Calculated properties

## TiSnPtSe6 (P312)
r2SCAN+rVV10 results
cell volume per atom: 24.3 A^3/atom

## IrCoGe2Si2 (R-3m)
MACE-MPA-0 (machine-learned potential) results
cell volume per atom: 15.3 A^3/atom

## iron disilicide (FeSi$_2$) (I4/mmm)
HISS results
cell volume per atom: 12.0 A^3/atom
measured: FeSi2 (P4/mmm): volume 12.47 Å³/atom (diffraction)

## InB$_3$N$_2$P$_2$ (Pm)
PET-MAD-S 1.6 (machine-learned potential) results
cell volume per atom: 15.2 A^3/atom